We ran DFT (r2SCAN) on Zr5Rh2 (C2/c) and found that its formation energy per atom is -0.43 eV per atom.
We ran r²SCAN+rVV10 on Sr3(BO3)P (P63/mmc) and found that its modulus of rigidity (G) is 43 GPa and its modulus of elasticity in tension is 104 GPa.
We ran isotropic Eliashberg theory in r²SCAN on Y2ZrN3 (C2/m) (spin-orbit: if heavy) and found that its superconducting T_c within the isotropic approximation to Eliashberg theory is 0.5 K.
We ran DFT (r2SCAN) on the (10-13) surface of ScHfN (P3m1) and found that its surface formation energy is 1.76 J m-2.
We ran vdW-DF3-opt2 on Sc5SbTe4 (I4/m) and found that its formation energy per atom is -1.14 eV per atom.
We ran DFT (r2SCAN) on the (001) surface of Ca2OS (Pmmn) and found that its valence band maximum below the vacuum level is 4.53 eV.
We ran hybrid DFT (HSE06) on Ca3Bi2O (Cmcm) and found that its D_calc is 5.70 g/cc.
When Ca5Si2N6 (C2/c) is calculated with HSE06, on the structure from r²SCAN, of the electrons alone, at long wavelengths, the HSE06 birefringence is 0.037 and the n_HSE06 is 2.127.
When the (100) surface of BaSrCaWO6 (Cm) is calculated with r²SCAN+rVV10, the surface formation energy is 1.23 J m-2.
We ran r²SCAN+rVV10 on Zn2In2S5 (R3m) and found that its BTE-calculated LTC along the a axis at 300 K using r2SCAN is 4.25 W m⁻¹ K⁻¹, its b-axis lattice thermal conductivity at 300 K from the Boltzmann transport equation with r2SCAN is 4.25 W m⁻¹ K⁻¹, its κ_L along c at 300 K (r2SCAN-BTE) is 1.88 W m⁻¹ K⁻¹, its κ-weighted median phonon MFP (r2SCAN, BTE, 300 K) is 28.9 nm, its average lattice thermal conductivity κ_L at 300 K without isotope scattering (Boltzmann transport equation, r2SCAN) is 3.51 W m⁻¹ K⁻¹ and its four-phonon contribution to the total scattering rate of heat-carrying phonons at 300 K (BTE, r2SCAN) is 12.2 %.
We ran r²SCAN+rVV10 on the (211) surface of Th2Rh2Hg (P4/mbm) and found that its surface formation energy is 1.45 J m-2.
We ran hybrid DFT (HSE06) on MgBe2Te3 (Cc) and found that its computed minimum direct band gap is 3.13 eV.
When BiScTe3 (R3m) is calculated with DFT (r2SCAN), the high-frequency dielectric constant ε_∞ is 14.77.
We ran DFT (r2SCAN) on PaZr (Pmmn) and found that its D_calc is 11.22 g/cc, its decomposition energy ΔE_d (compound minus competing phases) is 35 meV atom⁻¹, its cohesive energy is 6.00 eV per atom and its total DOS at the Fermi energy is 1.39 per eV per atom.
When Sr6HfO8 (Fm-3m) is calculated with Boltzmann equation in r²SCAN, the coherence fraction κ_C/(κ_P + κ_C) at 300 K from r2SCAN BTE calculations is 6.79 %, the κ_L,max/κ_L,min at 300 K (r2SCAN, BTE) is 1.00, the smallest eigenvalue of the κ_L tensor at 300 K (r2SCAN-BTE) is 4.83 W m⁻¹ K⁻¹, the average phonon broadening relative to mode frequency at 300 K from the BTE with the r2SCAN functional is 2.74 %, the average κ_L at 300 K (BTE, r2SCAN) is 4.83 W m⁻¹ K⁻¹ and the mean phonon thermal conductivity κ_ph at 300 K and 20 nm grain size calculated with the r2SCAN functional is 2.05 W m⁻¹ K⁻¹.
We ran DFT (r2SCAN) on skutterudite rhodium triphosphide and found that its computed E_gap is 0.00 eV.
When Mo6Co7 (R-3m) is calculated with DFT (r2SCAN) (remark: the magnetic order is undecided), the total magnetic moment per atom is 0.89 Bohr magnetons per atom.
When ZnInAsSe (Pmn21) is calculated with r²SCAN+rVV10, the D_calc is 5.49 g/cc, the decomposition energy ΔE_d (compound minus competing phases) is 32 meV atom⁻¹ and the cohesive energy is 3.09 eV per atom.
When bixbyite indium oxide is calculated with DFT (r2SCAN), the formation energy per atom is -1.85 eV per atom. In the lab, it shows a formation enthalpy of -930.9 kJ/mol (298 K).
We ran DFT (r2SCAN) on Zr6NiSb2 (P-62m) and found that its D_calc is 7.34 g/cc, its decomposition energy ΔE_d (compound minus competing phases) is -46 meV atom⁻¹, its cohesive energy is 5.53 eV per atom and its total DOS at the Fermi energy is 0.73 per eV per atom.
We ran strained cells' levels (r²SCAN, without spin-orbit coupling) on LaGaTe2 (R-3m) (temperature: 900, bands: hse06, carriers: electrons, doping: 19) and found that its electron deformation potential is 3.0 eV.
When chernovite-(Y) (yttrium arsenate) (start: r²SCAN) is calculated with GW (G0W0 from r²SCAN), the computed E_gap is 7.27 eV.
We ran HSE06 with spin-orbit coupling on wurtzite ZnTe (P63mc) and found that its E_g (HSE06+SOC) is 1.87 eV, its HSE06 spin splitting at the valence band maximum is 0.000 meV, its linear-in-k spin-splitting parameter of the valence band edge from HSE06 is 0.00 eV Å, its Rashba character of the spin texture around the valence band maximum in HSE06 is 0.00 %, its CB-edge spin splitting Δ_c from HSE06 is 0.000 meV and its HSE06 k-linear spin-splitting coefficient at the CBM is 0.07 eV Å. As measured, ZnTe (P63mc) has a band gap of 2.3 eV (nanostructure, micro-photoluminescence of single nanowires at room temperature).
When Ba5AlI4 (I4/m) is calculated with DFT (r2SCAN), the bulk modulus K is 19 GPa.